DFT results

ReTh2C3 (space group Immm, no. 71) by r²SCAN → net magnetic moment 0.0 μB per atom
Li2ZrBr5Cl (space group Cc) by HSE → theoretical least direct gap 4.00 eV
Al4Os2Ru3Ti (space group P4/mmm, no. 123) by r²SCAN → shear modulus 123 GPa, Young's modulus 314 GPa
AlRb2S2I (space group Cmmm, no. 65) by HSEsol → volume 38 Å³ per atom
FeCuO2 (space group I-42d, no. 122) by r²SCAN+U → net magnetic moment 0.0 μB per atom [experiment: FeCuO2 (delafossite, rhombohedral, R-3m): saturation moment per atom 1.25 μB (powder, in a saturating field, 8 K, pulsed-field magnetization)]
Mo2Ta3C4 (space group R-3m, no. 166) by r²SCAN → volume 12 Å³ per atom
Ru3KO6 (space group P-1, no. 2) by r²SCAN → largest atomic moment 0.34 μB, magnetisation 0.00 T
RbScSiO4 (space group P63) by r²SCAN → formation energy -3.1 eV per atom